Computed values

Crystal, Symmetry, Case, lab value, Theory, Calculated band gap [eV]
InAl2P2Sb, #44, constrained to the InAl2P2As lattice, -, hybrid DFT (HSE06), 0.73
MgHgS2, #160, -, -, PBEsol0, 2.27
YAu2Tl, #225, -, -, hybrid DFT (HSE06), 0.00
MnP-type nickel monosilicide, #62, (100)-plane biaxial strain: +2%, "unstrained NiSi (Pnma): band gap 0 eV (a metal, no gap)", HSE03, 0.00